Computed values

1. RbN3 (P4/mmm), -1.5% biaxial strain in the (100) plane: DFT-r2SCAN volume 19.1 Å³/atom
2. zinc-blende BeSe (F-43m): DFT-r2SCAN volume 17.2 Å³/atom
3. Fe1 Re1 Ti2 (P4/mmm): DFT (LDA) volume 13.3 Å³/atom
4. fcc lanthanum metal (Fm-3m): DFT-PBE volume 37.3 Å³/atom [measured: volume = 37.30 Å³/atom (diffraction)]
5. tetragonal lithium indate: r2SCAN+rVV10 volume 10.8 Å³/atom
6. indium mononitride (InN) (F-43m): DFT-PBEsol volume 15.5 Å³/atom [measured: InN (P63mc): volume = 15.39 Å³/atom (diffraction)]
7. L12 Pt3In (Pm-3m), -0.5% isotropic strain within the (001) plane: vdW-DF-C09 volume 16.1 Å³/atom [measured: unstrained Pt3In (Pm-3m): volume = 15.86 Å³/atom (diffraction)]
8. As2 B1 Ga1 (P-4m2), -1.2% isotropic strain within the (001) plane: MACE-MPA-0 (machine-learned potential) volume 18.3 Å³/atom
9. B1 Ga1 N1 P1 (P3m1): DFT (LDA) volume 11.6 Å³/atom
10. C1 Si3 (P3m1): SCAN volume 14.7 Å³/atom
11. marcasite-type ruthenium diphosphide: PET-MAD-S 1.6 (machine-learned potential) volume 14.6 Å³/atom [measured: volume = 14.42 Å³/atom (diffraction)]
12. TiSi3C4 (P-4m2), +2% biaxial strain in the (001) plane: DFT-r2SCAN volume 11.3 Å³/atom
13. B1 Ge1 Li1 O4 (I-4): r2SCAN+D3(BJ) volume 10.0 Å³/atom [measured: volume = 9.99 Å³/atom (diffraction)]
14. hcp elemental cadmium (P6_3/mmc): RPBE+D3 volume 23.5 Å³/atom [measured: volume = 21.59 Å³/atom (diffraction)]
15. α-nickel sulphide (P6_3/mmc): DFT (LDA) volume 12.4 Å³/atom [measured: volume = 13.60 Å³/atom (diffraction)]
16. rock salt rubidium iodide, at 2 GPa: PET-OMAD-S (machine-learned potential) volume 42.5 Å³/atom [measured: RbI (Fm-3m) at ambient pressure: volume = 49.47 Å³/atom (diffraction)]